First-principles data

Compound	Space group	Method	Computed energy gap [eV]	experiment
In2S3	I41md	DFT (r2SCAN)	2.29	In2S3 (I41/amd): band gap = 2.12 eV (powder, optical characterisation)